DFT results

PET-OMat-S (machine-learned potential) run on calcite-type GaBO3 (R-3c), -1.5% biaxial strain in the (0001) plane finished: volume = 9 Å³ per atom [experiment: unstrained GaBO3 (R-3c): volume 8.53 Å³/atom (100 K, diffraction)]
PET-OMat-S (machine-learned potential) run on orthorhombic In4PAs3 (Amm2) finished: volume = 29 Å³ per atom
PBEsol run on orthorhombic Sb2WO6 (Aea2), +1.5% (010) biaxial strain finished: volume = 14 Å³ per atom [experiment: unstrained Sb2WO6 (P-1): volume 14.04 Å³/atom (295 K, diffraction)]
SCAN run on cubic NbW (Pm-3m) finished: volume = 17 Å³ per atom
PBEsol run on tetragonal SnGeN2 (I-42d), 16 GPa finished: volume = 12 Å³ per atom
optB88-vdW run on HfZrTi2S8 (P3m1), +4.5% biaxial strain in the (0001) plane finished: volume = 22 Å³ per atom
PBE+U run on orthorhombic SrCa2Fe2O5 (Immm) finished: volume = 14 Å³ per atom
PBEsol run on rhombohedral Mg3ZnSe4 (R-3m) finished: volume = 20 Å³ per atom
SevenNet-l3i5 (machine-learned potential) run on AuAgSn8 (C222), +1.5% biaxial strain in the (001) plane finished: volume = 27 Å³ per atom
MACE-MPA-0 (machine-learned potential) run on tetragonal Cu2BaO2 (I4_1/amd) finished: volume = 17 Å³ per atom [experiment: volume 16.48 Å³/atom (diffraction)]
PBE run on tetragonal SrAgOF (P4/nmm), 4 GPa finished: volume = 15 Å³ per atom
PET-OMat-S (machine-learned potential) run on Ti3C2 (R3m), +1% biaxial strain in the (0001) plane finished: volume = 12 Å³ per atom
PET-MAD-S 1.6 (machine-learned potential) run on orthorhombic Cr3B4 (Immm) finished: volume = 8 Å³ per atom [experiment: volume 8.20 Å³/atom (diffraction)]
PBEsol run on tetragonal AgGaS2 finished: volume = 21 Å³ per atom [experiment: volume 21.15 Å³/atom (diffraction)]
LAK run on hexagonal ReB2 (P63/mmc), at 2 GPa finished: volume = 9 Å³ per atom [experiment: ReB2 (P63/mmc) at ambient pressure: volume 9.08 Å³/atom (diffraction)]
PBE run on C14 HfAl2 (P63/mmc), +1.6% biaxial strain in the (0001) plane finished: volume = 18 Å³ per atom